crystal & space group & expt. & functional & mean atomic volume [Å^3/atom] \\
\hline
Nb$_{12}$Sn$_3$Sb & Fm-3 & - & r²SCAN & 18.6 \\
CdI2-type vanadium(II) chloride & - & - & HSE06+D3 & 20.6 \\
Mg$_2$Ni$_9$Ge$_7$ & P-3m1 & - & GGA-PBEsol & 14.0 \\
NdNbO$_4$ (neodymium niobate) & P2/c & NdNbO4 (C2/c): volume 13.14 Å³/atom (diffraction) & r²SCANh & 13.2 \\